Task: estimate the PBE result for Cr1 N5 Nb1 W3 [P3m1] (ε<sub>biax</sub> = -1.5% in the (0001) plane) (remark: doubtful).
Answer: largest single-site spin moment (m<sub>max</sub>) 0.572 Bohr magnetons

Q: What does SevenNet-0 (machine-learned potential) give for Gd1 Lu1 O3 [P3m1]?
A: The elastic constant C<sub>44</sub> is 69.32 GPa, the Voigt-Reuss-Hill Poisson ratio ν<sub>VRH</sub> is 0.396, the polycrystalline longitudinal sound velocity is 4.502 km s⁻¹, the v<sub>t</sub> (polycrystal) is 1.871 km s⁻¹ and the Θ<sub>D</sub> (elastic) is 264.1 K.

Task: estimate the PBEsol result for Ag1 Ba1 Ge1 Li1 Se4 [I-4] (remark: doubtful).
Answer: average high-frequency dielectric constant 7.196 and zero-frequency electronic refractive index (directional average) 2.683

Q: What does PBE give for ordered Sc<sub>0.75</sub>In<sub>0.25</sub>N [R-3m] (ε<sub>biax</sub> = +1.6% in the (0001) plane)?
A: The cell volume per atom is 12.2 Å³/atom.

Task: estimate the PBE result for CdZn5O6 [Pmm2] (+1.6% biaxial strain in the (001) plane).
Answer: hole conductivity effective mass (directional harmonic mean) 0.213 m₀, E(ε) − E(0) 1.768 meV atom⁻¹ and average in-plane stress (tensile positive) 1.357 GPa

Task: estimate the MACE-MPA-0 (machine-learned potential) result for Ir1 Pt1 Si2 [Pmn2<sub>1</sub>].
Answer: ΔH<sub>f</sub> -0.72 eV/atom

Task: estimate the r2SCAN result for Mo3 Ru5 [Pmm2] (ε<sub>biax</sub> = +1.5% in the (001) plane).
Answer: calculated band-gap energy 0.00 eV

Task: estimate the LDA result for Pb3C2Ge [P3m1].
Answer: density of states within about 0.4 eV of the Fermi energy 0.229 states/eV per atom

Task: estimate the rVV10 result for Ge1 S2 Se2 W1 [Cm].
Answer: mean distance between the germanium site and the 6 closest atoms 2.657 Å

Q: What does rSCAN give for ordered Ga<sub>0.8</sub>Al<sub>0.2</sub>Sb [I-4m2] (remark: doubtful: it includes the strain energy of another functional's geometry)?
A: The ΔH<sub>f</sub> is -0.23 eV/atom.

Task: estimate the CHGNet 0.3.0 (machine-learned potential) result for HgZn3S4 [P-4m2] (-2.4% biaxial strain in the (001) plane).
Answer: E(ε) − E(0) 4.520 meV atom⁻¹ and average in-plane stress (tensile positive) -1.263 GPa

Task: estimate the revTPSS result for Fe2Ge [P63/mmc] (remark: doubtful: it includes the strain energy of another functional's geometry).
Answer: ΔH<sub>f</sub> -0.13 eV/atom

Q: What does PBEsol give for InGaAlSb3 [P3m1]?
A: The bulk modulus B is 49 GPa.

Q: What does PBE give for Ta6V3Fe3B2 [Imm2]?
A: The ΔH<sub>f</sub> is -0.27 eV/atom.

Task: estimate the PBE+rVV10L result for Cd2SSe [P-4m2] (-2.4% biaxial strain in the (001) plane).
Answer: electron effective mass 0.08 m₀

Q: What does PBEsol give for a 2D form of Sb1 Sc1 Se1 Te2 (remark: doubtful)?
A: The electron affinity (EA) is 4.57 eV.

Q: What does LDA give for Au4 Cu5 Sn3 [P3m1]?
A: The density of states within about 0.4 eV of the Fermi energy is 0.254 states/eV per atom.

Task: estimate the PBEsol result for Ba1 Bi4 Hf2 Pt4 Sr1 [R3m].
Answer: ΔH<sub>f</sub> -0.72 eV/atom

Task: estimate the PBE result for N2 O3 Zr3 [Cmcm] (ε<sub>biax</sub> = +2.4% in the (001) plane) (remark: doubtful).
Answer: E(ε) − E(0) 17.04 meV atom⁻¹

Q: What does PBEsol give for Pt2PdNiGe4 [Pm]?
A: The cell volume per atom is 15.4 Å³/atom.

Q: What does PBEsol give for Ni2 Sr1 Ti1 Zn1 [Amm2] (ε<sub>biax</sub> = +1% in the (001) plane)?
A: The cell volume per atom is 17.9 Å³/atom.

Task: estimate the rev-vdW-DF2 result for TaReS2Se2 [P-6m2].
Answer: theoretical density 8.182 g/cm³, ⟨d<sub>NN</sub>⟩ 2.501 Å, cell parameter a 3.353 Å, unit-cell parameter c 12.28 Å and mean distance between the tantalum site and the 6 closest atoms 2.585 Å

Task: estimate the PBE0@PBE result for 3R-MoSSe [R3m].
Answer: calculated band-gap energy 1.78 eV
In the lab, MoSSe (P3m1) shows an optical gap of 1.78 eV (film, 1 layer, 0 K, photoluminescence of the neutral exciton).

Task: estimate the PBEsol result for CsCl-type BaS.
Answer: energy difference ΔE vs. the rock salt (B1) structure 165.2 meV atom⁻¹